Simulation summary

DFT (PBEsol) gives K2CaC2O6 (R-3m) (remark: without LO-TO splitting) a highest-frequency Γ mode without LO–TO splitting of 1419 cm^-1. Measurements on K2CaC2O6 (R-3m) find a highest zone-centre phonon of 1401 cm⁻¹ (Raman spectroscopy).
DFT (PBE) predicts that defect chalcopyrite CdGa2Se4 has an atomic volume of 27.0 A^3/atom. Measurements on it find a volume of 25.28 Å³/atom (diffraction).